Q: What does r2SCAN+D4 give for Cl2 Te11 in C2, no. 5?
A: The V/N is 34.3 Å³/atom.

Q: What does r2SCAN+rVV10 give for Cs1 Ga1 Te2 in C2/c, no. 15?
A: The ρ is 4.79 g/cm3, the E_compound − E_competing phases is 30 meV atom⁻¹ and the cohesive energy per atom is 3.07 eV per atom.

Q: What does DFT-HSE06 give for Be4 O5 Zn1 in Pna21, no. 33?
A: The ΔHf is -2.56 eV per atom.

Task: estimate the HSEsol result for Li2CdSnS4 in Pmn21.
Answer: calculated band-gap energy 3.05 eV
Experiment gives it a band gap of 3.26 eV (powder, diffuse reflectance).

Task: estimate the r2SCAN+rVV10 result for ZrTiCl6 in C2.
Answer: ΔHf -2.08 eV per atom

Task: estimate the a learned potential, which relaxed it where DFT didn't result for Au4 Cs2 Sr1 in Pbam, no. 55.
Answer: V (MLIP-relaxed) 36.37 Å³/atom, MLIP formation energy of the MLIP-relaxed structure -0.159 eV per atom and MLIP E_hull (MLIP-relaxed structure) 229 meV atom⁻¹

Task: estimate the DFT-r2SCAN result for Ga3 Mg2 Mn1 in Cmcm, no. 63.
Answer: net magnetization 0.00 μ_B/atom

Task: estimate the DFT-r2SCAN result for Co2 Cs1 S3 in Cmcm, no. 63.
Answer: net magnetization 0.00 μ_B/atom

Q: What does r2SCAN+rVV10 give for Ga3 H12 O12 V1 in P1, no. 1?
A: The V/N is 7.2 Å³/atom.

Q: What does DFT-r2SCAN give for C4 Ir1 Ta1 W3 in P63mc, no. 186?
A: The calculated band-gap energy is 0.00 eV.

Task: estimate the PET-MAD, anharmonic (SCPH), on a structure that the potential relaxed and DFT didn't result for Li3 P1 S4 in P-43m, no. 215 (temperature: 300).
Answer: lowest static mode wavenumber in the superlattice at room temperature from SCPH using a machine-learned force field 30 cm⁻¹, SCPH static frequency of the lowest cell-doubling phonon at room temperature with an MLIP 30 cm⁻¹, anharmonicity metric σA (MLFF-based SCPH, T = 300 K) 0.26, MLIP-based SCPH lattice vibrational free energy at room temperature 13.4 meV atom⁻¹ and lowest temperature of dynamical stability from SCPH with an MLIP 0.0 K

Q: What does DFT-r2SCAN give for Ir2 Ni1 Os2 in I4/mmm, no. 139 (remark: the magnetic order is undecided)?
A: The net magnetization is 0.00 μ_B/atom.

Task: estimate the an optimally tuned hybrid with spin-orbit coupling result for Bi1 Cl1 O2 Sr1 in Cmcm, no. 63.
Answer: calculated band-gap energy 4.90 eV
When it is measured, the band gap is 3.5 eV (powder).

Q: What does DFT-HSE06 give for In2 Mg1 P4 Si1 in Pmn21, no. 31?
A: The calculated band-gap energy is 2.39 eV.

Q: What does DFT-PBE give for Os2 Si2 U1 in I4/mmm, no. 139?
A: The net magnetization is 0.00 μ_B/atom.

Task: estimate the DFT-r2SCAN result for Co6 H1 in C2/m, no. 12.
Answer: maximum local magnetic moment 1.97 μB, Js 1.89 T, Fermi-level spin polarization magnitude 63 % and energy change from FM to the most stable non-FM ordering 54 meV per magnetic atom